Computed values

At the HSE06@PBE level, the (101) surface of Bi2O2Se (I4/mmm, No. 139) (11.1 Å film) shows a calculated band gap of 2.1 eV.
At the DFT-PBEsol level, the (11-20) surface of GaAlN2 (P3m1, No. 156) (7.9 Å film) shows a calculated band gap of 2.1 eV.
According to DFT-PBEsol, CsTlTiF6 (P3m1) has a calculated band gap of 4.1 eV.
At the HSE06@PBE level, Al2HfMoO8 (Cm) shows a calculated band gap of 3.3 eV.
According to WC, the (11-20) surface of InGa3C3 (P-6m2, No. 187) (6.9 Å film) has a calculated band gap of 0.0 eV.
According to HSE06@PBE, the (001) surface of SnGeO4 (I41/a, No. 88) (5.4 Å film) has a calculated band gap of 3.1 eV.
At the DFT-r2SCAN level, the (010) surface of K2Au2GeSe4 (Fddd, No. 70) (14.0 Å film) shows a calculated band gap of 1.7 eV.
According to DFT-r2SCAN, cubic antiperovskite Ca3NSb has a calculated band gap of 0.7 eV.
According to DFT-HSE06, a sheet of Hf2ZrS2Se4 (Cm) (1 layer) has a calculated band gap of 1.5 eV.
At the HSE06@PBE level, a nanosheet of CdI2-type SnSe2 (2 layers) shows a calculated band gap of 1.3 eV. In experiments on bulk SnSe2 (P-3m1), the band gap is 1.21 eV (300 K, piezoreflectance).
At the DFT (LDA) level, the (11-20) surface of CuPt-ordered InGaP2 (8.1 Å film) shows a calculated band gap of 1.3 eV. When bulk InGaP2 (CuPt-ordered, R3m) is measured, the band gap is 1.8 eV (298 K, spontaneously ordered sample, approximate value).
According to B3LYP, a nanosheet of berndtite (SnS2) (P-3m1, No. 164) (1 layer) has a calculated band gap of 2.7 eV. As measured, SnS2 (P-3m1) has a band gap of 2.27 eV (monolayer).